- tetragonal MnPCl₈ (space group I-4): GGA-PBE largest atomic moment 3.32 μB, magnetisation 0.07 T, lead of parallel spins over the best other order 0.0 meV per magnetic atom
- monoclinic FeCo₂P₂ (space group C2/m): GGA-PBE largest atomic moment 1.91 μB, magnetisation 0.00 T, size of the spin polarisation at Fermi level 0.0 %, lead of parallel spins over the best other order -99 meV per magnetic atom
- orthorhombic Ca₂NiO₂(AsO₄) (space group Cmc2₁): r2SCAN+U largest atomic moment 1.01 μB, magnetisation 0.00 T, lead of parallel spins over the best other order -1 meV per magnetic atom
- Ca2Fe3O8 (space group C2): r²SCAN largest atomic moment 3.57 μB, magnetisation 0.00 T, lead of parallel spins over the best other order -79 meV per magnetic atom
- monoclinic Co₃O₂(BO₃) (space group P2/m): r2SCAN+U largest atomic moment 2.58 μB, magnetisation 0.42 T, lead of parallel spins over the best other order -15 meV per magnetic atom [observed: Co3O2(BO3) (Pbam): ordered moment = 3.8 μB (for Co, the largest of four cobalt sites, at a low temperature, by neutron diffraction)]
- tetragonal Ag₄Cu₄O₇ (space group I-4m2): r²SCAN largest atomic moment 0.59 μB, magnetisation 0.12 T, size of the spin polarisation at Fermi level 14 %, lead of parallel spins over the best other order 9 meV per magnetic atom
- Ba3NiO4 (space group I4/mmm): r2SCAN+U (remark: the magnetic order is undecided) largest atomic moment 1.66 μB, magnetisation 0.15 T, lead of parallel spins over the best other order 0.0 meV per magnetic atom
- L21 Rh₂MnSn: r2SCAN+rVV10 largest atomic moment 3.99 μB, magnetisation 0.97 T, size of the spin polarisation at Fermi level 63 %, lead of parallel spins over the best other order 20 meV per magnetic atom [observed: saturation moment per atom = 0.775 μB (L2_1)]
- L21 Ni₂MnGa: GGA-PBE largest atomic moment 3.32 μB, magnetisation 0.98 T, size of the spin polarisation at Fermi level 31 %, lead of parallel spins over the best other order 64 meV per magnetic atom [observed: ordered moment = 3.84 μB (L2_1 austenite, for Mn, neutron diffraction), saturation magnetisation = 0.603 T (Heusler, 290 K)]
- Fe3Co4As (space group Im-3m): GGA-PBE largest atomic moment 2.85 μB, magnetisation 1.85 T, size of the spin polarisation at Fermi level 52 %, lead of parallel spins over the best other order 107 meV per magnetic atom
- monoclinic KGeRuO₅ (space group C2/c): r²SCAN largest atomic moment 1.31 μB, magnetisation 0.00 T, lead of parallel spins over the best other order -202.9 meV per magnetic atom
- Sr3CoN3 (space group P63/m): GGA-PBEsol (remark: the magnetic order is undecided) largest atomic moment 0.68 μB, magnetisation 0.12 T, size of the spin polarisation at Fermi level 57 %, lead of parallel spins over the best other order 3 meV per magnetic atom
- orthorhombic NaLiCr₂S₄ (space group Imma): GGA-PBE largest atomic moment 2.80 μB, magnetisation 0.52 T, lead of parallel spins over the best other order 7 meV per magnetic atom
- K2BaMnS4 (space group I-42m): GGA-PBE largest atomic moment 2.48 μB, magnetisation 0.00 T, lead of parallel spins over the best other order -4 meV per magnetic atom
- tetragonal K₂FeP₂O₇ (space group P-42₁m): r2SCAN+U (remark: the magnetic order is undecided) largest atomic moment 3.38 μB, magnetisation 0.00 T, lead of parallel spins over the best other order -3 meV per magnetic atom
- tetragonal LiMn₂Fe₄S₈ (space group P-42m): r²SCAN largest atomic moment 4.07 μB, magnetisation 0.34 T, size of the spin polarisation at Fermi level 100 %, lead of parallel spins over the best other order -363.2 meV per magnetic atom
- tetragonal SrEuAs (space group I4/mmm): r²SCAN largest atomic moment 7.07 μB, magnetisation 0.97 T, size of the spin polarisation at Fermi level 50 %, lead of parallel spins over the best other order 2 meV per magnetic atom
- hexagonal UAu₂ (space group P6/mmm): r²SCAN largest atomic moment 2.39 μB, magnetisation 0.00 T, size of the spin polarisation at Fermi level 0.0 %, lead of parallel spins over the best other order -66 meV per magnetic atom [observed: ordered moment = 1 μB (for U, 2 K, magnetometry and neutron diffraction)]
- ThCo2Sn (space group Fm-3m): r²SCAN largest atomic moment 1.36 μB, magnetisation 0.33 T, size of the spin polarisation at Fermi level 0.0 %, lead of parallel spins over the best other order 118 meV per magnetic atom
- NiPd3 (space group Pm-3m): r²SCAN largest atomic moment 1.05 μB, magnetisation 0.42 T, size of the spin polarisation at Fermi level 71 %, lead of parallel spins over the best other order 77 meV per magnetic atom
- FeCrO4(OH) (space group P-1): r2SCAN+U largest atomic moment 3.98 μB, magnetisation 0.00 T, lead of parallel spins over the best other order -103 meV per magnetic atom
- monoclinic GaMo₂O₆ (space group Pc): r2SCAN+U largest atomic moment 1.07 μB, magnetisation 0.00 T
- tetragonal Y₂MnPd₃Si₄ (space group P-4m2): r²SCAN largest atomic moment 3.55 μB, magnetisation 0.00 T, size of the spin polarisation at Fermi level 0.0 %, lead of parallel spins over the best other order -51 meV per magnetic atom
- NaFePO4 (space group Cmcm): GGA-PBE largest atomic moment 3.26 μB, magnetisation 0.00 T, lead of parallel spins over the best other order -11 meV per magnetic atom